Simulation summary

Q: What does CHGNet 0.3.0 (machine-learned potential) give for MoNbO5 (#107)?
A: The V/N is 19.1 Å³ per atom.

Task: estimate the DFT-PBEsol result for sodium lanthanum titanate (#38) ((010)-plane biaxial strain: +2.4%).
Answer: V/N 11.9 Å³ per atom

Task: estimate the PET-OMat-S (machine-learned potential) result for rhombohedral bismuth ferrite.
Answer: V/N 12.9 Å³ per atom
As measured, BiFeO3 (R3c) has a volume of 12.46 Å³/atom (298 K, diffraction).

Q: What does PBEsol+D3 give for MgSnO2 (#99) (at 4 GPa) (remark: doubtful: it relaxed to a cell whose proportions differ from the given one's by over 8%)?
A: The V/N is 14.9 Å³ per atom.

Q: What does DFT-PBE give for WTa (#65)?
A: The V/N is 17.0 Å³ per atom.

Task: estimate the DFT-PBEsol result for SnRbCsF6 (#164) (P-3m1 atomic arrangement with 0% mixed pairs).
Answer: V/N 18.0 Å³ per atom

Task: estimate the rev-vdW-DF2 result for GeZnO2 (#129).
Answer: V/N 15.0 Å³ per atom

Task: estimate the GFN1-xTB (tight binding) result for HfTi4N5 (I4/m) (-0.8% uniaxial strain along [100]).
Answer: V/N 9.3 Å³ per atom

Q: What does revPBE+D3(BJ) give for B1 lithium chloride (at 4.5 GPa)?
A: The V/N is 14.2 Å³ per atom.
Experiment gives LiCl (Fm-3m) at ambient pressure a volume of 17.00 Å³/atom (diffraction).

Task: estimate the DFT-PBEsol result for In6La (#125).
Answer: V/N 26.4 Å³ per atom

Q: What does MEAM (force field) give for CSi3 (R3m) (+1.2% biaxial strain in the (0001) plane)?
A: The V/N is 15.6 Å³ per atom.

Task: estimate the DFT-r2SCAN result for Hg3PtSe3Te (#123).
Answer: V/N 23.2 Å³ per atom

Task: estimate the rev-vdW-DF2 result for SnGe4S3Te2 (#160) (uniaxial strain ∥ [1-100]: -1.5%).
Answer: V/N 24.0 Å³ per atom

Task: estimate the rev-vdW-DF2 result for Sn5S3Se7 (#156) ((0001)-plane biaxial strain: +1.5%).
Answer: V/N 25.6 Å³ per atom

Task: estimate the PET-OMAD-S (machine-learned potential) result for palladium(II) selenide (#194) (uniaxial strain ∥ [0001]: +2%).
Answer: V/N 17.8 Å³ per atom
As measured, unstrained PdSe (P42/mbc) has a volume of 19.50 Å³/atom (153 K, diffraction).

Q: What does PET-OMAD-S (machine-learned potential) give for GaScN2 (#156)?
A: The V/N is 10.3 Å³ per atom.

Q: What does DFT-PBEsol give for indium monosulfide (#225)?
A: The V/N is 22.2 Å³ per atom.
Experimentally, InS (Pnnm) has a volume of 23.29 Å³/atom (diffraction).

Q: What does MACE-MPA-0 (machine-learned potential) give for Ni2CoSi6 (#71) ((001)-plane biaxial strain: -0.5%)?
A: The V/N is 13.2 Å³ per atom.

Q: What does PBE+D3(BJ) give for WMo2ReSe8 (P-6m2)?
A: The V/N is 19.5 Å³ per atom.

Q: What does DFT-PBE give for cubic SrHfO3 (Pm-3m)?
A: The V/N is 14.2 Å³ per atom.

Task: estimate the DFT (LDA) result for GeCdZn4O6 (#146).
Answer: V/N 12.3 Å³ per atom

Task: estimate the CHGNet 0.3.0 (machine-learned potential) result for cubic barium zirconate (#221).
Answer: V/N 15.4 Å³ per atom
Experiment gives it a volume of 14.73 Å³/atom (diffraction).

Task: estimate the Stillinger-Weber (force field) result for Cd2STe (#156) ((0001)-plane biaxial strain: +4.5%).
Answer: V/N 30.9 Å³ per atom

Task: estimate the WC result for BaSrTi2O6 (Fm-3m).
Answer: V/N 12.3 Å³ per atom

Q: What does DFT-PBEsol give for CHf3O8 (R3m)?
A: The V/N is 23.2 Å³ per atom.

Q: What does CHGNet 0.3.0 (machine-learned potential) give for GeSi2N4 (R3m) (at 7.5 GPa)?
A: The V/N is 8.8 Å³ per atom.

Q: What does DFT (LDA) give for Pb3Sn2Si3 (#6)?
A: The V/N is 29.9 Å³ per atom.

Task: estimate the DFT-PBEsol result for AlIn2As3 (#164).
Answer: V/N 21.1 Å³ per atom

Q: What does MACE-MPA-0 (machine-learned potential) give for Pb3SiGe4 (#156) (uniaxial strain ∥ [1-100]: -0.75%)?
A: The V/N is 29.4 Å³ per atom.

Q: What does WC give for Heusler TaRu2Al (Fm-3m) (at 15 GPa)?
A: The V/N is 13.7 Å³ per atom.

Task: estimate the PET-OMat-S (machine-learned potential) result for MgCdHF3 (Cmcm) (+1% biaxial strain in the (001) plane).
Answer: V/N 13.2 Å³ per atom

Q: What does PBE+D3(BJ) give for ZrSSe (#164)?
A: The V/N is 23.1 Å³ per atom.